Calculated properties

compound, space group, functional, result, lab value
Sc₅NiSi₂, Cmcm, DFT (r2SCAN), calculated VBM–CBM gap 0.00 eV, -
maricite NaMnPO₄, Pnma, r2SCAN+U, maximum on-site magnetic moment 4.19 Bohr magnetons; magnetization 0.00 T; energy gain of the FM state over the most stable alternative spin configuration -5 meV per magnetic atom, -
ScVGe, I4/mmm, DFT (PBEsol), density 5.64 g cm⁻³; DOS(E_F) 1.26 per eV per atom, -
Mo3Re, Pm-3n, DFT (r2SCAN), ΔE_f 0.00 eV atom⁻¹, -
Nb2I7Br, Cc, r2SCAN+D4, volume per atom 36.5 Å³ per atom, -
NaSnF₃, R3̄, DFT (r2SCAN), shear modulus 6.8 GPa; elastic modulus 16 GPa, -
AgCuIBr, P6₃mc, r2SCAN+rVV10, volume per atom 25.8 Å³ per atom, -
rhombohedral La₂CoMnO₆, -, r2SCAN+U, maximum on-site magnetic moment 2.76 Bohr magnetons; magnetization 0.59 T; energy gain of the FM state over the most stable alternative spin configuration 15 meV per magnetic atom, "La2CoMnO6 (P21/c): saturation moment per atom 0.568 μB (powder, 5 K, vibrating-sample magnetometry at 5 T)"
LiNi₃O₄, I4₁22, hybrid DFT (HSE06), maximum on-site magnetic moment 1.68 Bohr magnetons; magnetization 0.17 T, -
CdMn₂Cl₆, P3̄1m, r2SCAN+rVV10, density 3.45 g cm⁻³; decomposition energy ΔE_d (compound minus competing phases) 5 meV atom⁻¹; atomization energy per atom 3.38 eV atom⁻¹, -
CrTiO4, Pmmm, r2SCAN+U, density 4.52 g cm⁻³; decomposition energy ΔE_d (compound minus competing phases) 45 meV atom⁻¹; DOS(E_F) 0.23 per eV per atom, -
wurtz-stannite Cu₂HgSiS₄, -, DFT (r2SCAN), bulk modulus 79 GPa, -
Na₃Ca₃AlP₄, P6₃mc, DFT (r2SCAN), density 2.21 g cm⁻³; decomposition energy ΔE_d (compound minus competing phases) -36 meV atom⁻¹; atomization energy per atom 3.45 eV atom⁻¹, "Na3Ca3AlP4 (phase not stated): density 2.21 g/cm³ (200 K, hexagonal, X-ray density)"
AgLuAu2Cl6, P-1, hybrid DFT (HSE06), calculated VBM–CBM gap 3.40 eV, -
GdTaB₃, P2₁/m, DFT (PBE), density 10.05 g cm⁻³; atomization energy per atom 6.79 eV atom⁻¹; DOS(E_F) 0.27 per eV per atom, -
MgWSi₂, P4/mmm, DFT (r2SCAN), magnetic moment per atom 0.00 μB/atom, -